rVV10 gives monoclinic TaPtSe₄ (P2/m) a density of states within about 0.2 eV of the Fermi energy of 0.581 states/eV per atom.

WC gives CdBe4Au3 (R3) a density of states within about 0.2 eV of the Fermi energy of 0.208 states/eV per atom.

DFT (PBE) gives an atomically thin sheet of HfSnTe₄ (remark: doubtful) a density of states within about 0.2 eV of the Fermi energy of 0.292 states/eV per atom.

DFT (r2SCAN) gives tetragonal Fe₅Co₂Pt₂Ni (P4/mmm) (+2% uniaxial strain along [110], other dimensions held) a density of states within about 0.2 eV of the Fermi energy of 0.614 states/eV per atom, a DOS spin polarization near EF of -56.78 % and a largest local spin magnetic moment μ_spin of 3.120 μB.

DFT (PBEsol) predicts that tetragonal RuCoAl₂ (P4/mmm) (+1% uniaxial strain along [110]) has a density of states within about 0.2 eV of the Fermi energy of 0.605 states/eV per atom, a ⟨vF⟩ of 3.990 10⁵ m/s, a strain-induced change in total energy of 0.910 meV atom⁻¹ and a tension-positive uniaxial stress of 2.455 GPa.

DFT-LDA predicts that orthorhombic ordered Cd₀.₅Mg₀.₅S₀.₇₅Te₀.₂₅ (Pmmm) has a density of states within about 0.2 eV of the Fermi energy of 0.096 states/eV per atom.

DFT-LDA gives monoclinic GaB₃PSb₂As (Pm) a density of states within about 0.2 eV of the Fermi energy of 0.141 states/eV per atom.

DFT (PBE) predicts that cubic NiCu₂Ti (F4̄3m) (on the lattice of AgCu2Ti) has a density of states within about 0.2 eV of the Fermi energy of 1.036 states/eV per atom, a ⟨vF⟩ of 3.002 10⁵ m/s and a largest local spin magnetic moment μ_spin of 0.000 μB.

WC predicts that rhombohedral TiMoCN (R3m) has a density of states within about 0.2 eV of the Fermi energy of 0.396 states/eV per atom and a ⟨vF⟩ of 5.173 10⁵ m/s.

DFT (PBEsol) gives post-perovskite calcium iridate (at 4 GPa) (remark: doubtful) a density of states within about 0.2 eV of the Fermi energy of 0.579 states/eV per atom and a largest local spin magnetic moment μ_spin of 0.237 μB.

WC predicts that Ti2NbRu3 (P4/mmm) has a density of states within about 0.2 eV of the Fermi energy of 0.547 states/eV per atom.

DFT (r2SCAN) gives trigonal iridium ditelluride a density of states within about 0.2 eV of the Fermi energy of 0.547 states/eV per atom and a ⟨vF⟩ of 5.993 10⁵ m/s.

DFT (r2SCAN) gives hexagonal chromium nitride (P6₃/mmc) a density of states within about 0.2 eV of the Fermi energy of 0.660 states/eV per atom.

DFT (PBEsol) predicts that cubic Cu₂IrGa (Fm3̄m) (at 5 GPa) has a density of states within about 0.2 eV of the Fermi energy of 0.437 states/eV per atom and a ⟨vF⟩ of 6.938 10⁵ m/s.

DFT (PBE) gives Ni6GeSi (P4/mmm) (+2% biaxial strain in the (001) plane) (remark: doubtful: the average over energy may be far from the value at the Fermi level itself, and can even change the other way) a density of states within about 0.2 eV of the Fermi energy of 0.471 states/eV per atom.

WC gives tetragonal TiWAl₆ (P4/mmm) (-2.4% biaxial strain in the (001) plane) a density of states within about 0.2 eV of the Fermi energy of 0.312 states/eV per atom.

DFT (PBEsol) predicts that Ti₃C₂ MXene (P6₃/mmc) (at 6 GPa) (remark: doubtful) has a density of states within about 0.2 eV of the Fermi energy of 0.277 states/eV per atom.

revPBE gives monoclinic ordered ZrTaSi₁.₅Ge₀.₅ (Pm) a density of states within about 0.2 eV of the Fermi energy of 0.449 states/eV per atom.

r2SCAN+rVV10 gives Cu2SiP2 (Pmmm) (at 5 GPa) (remark: doubtful) a density of states within about 0.2 eV of the Fermi energy of 0.349 states/eV per atom.

DFT-LDA gives trigonal PbSi₂ (P3m1) a density of states within about 0.2 eV of the Fermi energy of 0.054 states/eV per atom, an isotropic shear modulus μ (Hill approximation) of 40.63 GPa, a VRH-averaged elastic modulus E of 101.0 GPa, an elastic stiffness coefficient c11 of 123.0 GPa, an elastic stiffness coefficient c12 of 39.98 GPa and an elastic stiffness coefficient c13 of 31.23 GPa.

DFT (PBE) gives FeCo2Pd (P4mm) (+3.6% biaxial strain in the (110) plane) a density of states within about 0.2 eV of the Fermi energy of 0.882 states/eV per atom, a ⟨vF⟩ of 3.310 10⁵ m/s, a DOS spin polarization near EF of -62.62 %, a largest local spin magnetic moment μ_spin of 2.816 μB, a strain-induced change in total energy of 17.12 meV atom⁻¹ and a mean in-plane normal stress in the tension-positive convention of 5.867 GPa.

WC gives cubic ZnTiAg₂ (Fm3̄m) (on the lattice of ZnTiPt2) a density of states within about 0.2 eV of the Fermi energy of 0.452 states/eV per atom and a ⟨vF⟩ of 4.367 10⁵ m/s.

DFT (PBEsol) gives monoclinic ordered ZrSi₀.₇₅Ge₀.₂₅ (P2/m) (on the lattice of Ti4Si3Ge) a density of states within about 0.2 eV of the Fermi energy of 0.351 states/eV per atom.

DFT-LDA predicts that Sr2TiRuO6 (P4/mmm) has a density of states within about 0.2 eV of the Fermi energy of 0.389 states/eV per atom and a largest local spin magnetic moment μ_spin of 0.000 μB.

DFT (r2SCAN) gives PdNiSi2 (Pmn21) (+3% uniaxial strain along [001]) a density of states within about 0.2 eV of the Fermi energy of 0.259 states/eV per atom.

DFT (r2SCAN) gives NiTi (P21/m) (-4.5% biaxial strain in the (010) plane) a density of states within about 0.2 eV of the Fermi energy of 0.625 states/eV per atom, a ⟨vF⟩ of 2.058 10⁵ m/s, a strain-induced change in total energy of 39.23 meV atom⁻¹ and a mean in-plane normal stress in the tension-positive convention of -10.95 GPa.

DFT (PBE) predicts that Ru7Co (Im-3m) (remark: doubtful) has a density of states within about 0.2 eV of the Fermi energy of 2.252 states/eV per atom.

DFT-LDA predicts that hexagonal MnCoGe (P6₃/mmc) (+2% biaxial strain in the (0001) plane, other dimensions held) has a density of states within about 0.2 eV of the Fermi energy of 0.730 states/eV per atom, a DOS spin polarization near EF of -8.35 % and a largest local spin magnetic moment μ_spin of 2.981 μB. Experimentally, MnCoGe (hexagonal Ni2In-type, P63/mmc) has an ordered moment of 2.4 μB (for Mn, NMR).

DFT (r2SCAN) gives A15 Mo₃Ga (+1.5% uniaxial strain along [001], other dimensions held) a density of states within about 0.2 eV of the Fermi energy of 0.435 states/eV per atom, a strain-induced change in total energy of 4.350 meV atom⁻¹ and a tension-positive uniaxial stress of 6.373 GPa.

DFT (PBEsol) predicts that trigonal CoIr₂Si₆ (P3̄m1) has a density of states within about 0.2 eV of the Fermi energy of 0.323 states/eV per atom.

DFT (PBEsol) predicts that orthorhombic CrZn₂Te₃ (Imm2) (at 1.5 GPa) has a density of states within about 0.2 eV of the Fermi energy of 0.394 states/eV per atom, a DOS spin polarization near EF of 100 % and a largest local spin magnetic moment μ_spin of 4.148 μB.

PBE+rVV10L gives rock salt niobium nitride a density of states within about 0.2 eV of the Fermi energy of 0.484 states/eV per atom, a ⟨vF⟩ of 8.102 10⁵ m/s and an energy relative to the WC-type phase of 203.6 meV atom⁻¹.